Computed values

With PBEsol, we obtain for an Ir_Os center (site 2 of 2) in OsSi in R3 (6.25% Ir doping, +1% biaxial strain in the (111) plane) a lattice parameter along the a axis of 6.774 Å, a cell length c of 8.197 Å, a mean dopant–neighbour distance over the 4 closest atoms of 2.428 Å and a lattice volume change on a per-atom basis of 0.132 %. With HSE06, we obtain for a neutral v_Co center in a sheet of CoCrS2Br2 (36-atom supercell) a largest atomic spin magnetic moment of 2.740 μ_B. Calculations on MgZnO2(11-20) in P3m1 (9.9 Å thick) with PBE yield an E_surf of 1.10 J/m^2. With PBEsol, we obtain for a neutral v_Si center (site 1 of 4) in Pt8Ge3Si5 in Pm (supercell size: 32 atoms, reference: pure elements) (remark: doubtful: it includes the strain energy of another functional's geometry) an energy of formation of 1.79 eV. In experiments on Al2SiO5 (P-1), the formation enthalpy is -2594 kJ/mol (kyanite, 298 K). With PBEsol+D3, we obtain for kyanite (Al2SiO5) in P-1 (remark: doubtful: it includes the strain energy of another functional's geometry) a formation enthalpy of -3.08 eV/atom. When Cd2SnO4 (Pbam) is measured, the volume is 12.51 Å³/atom (diffraction). Calculations on Sr2PbO4-type Cd2SnO4 with MACE-MPA-0 (machine-learned potential) yield a volume per atom of 13.2 Å³ per atom. Calculations on the (010) surface of Co4HfZrSi4 in C2/m (7.4 Å film) with r2SCAN (remark: doubtful: it includes the strain energy of another functional's geometry) yield an E_surf of 2.83 J/m^2. Calculations on CsSbF6(11-20) in R-3 (7.6 Å thick) with HSE06@PBE yield a calculated band gap of 8.00 eV.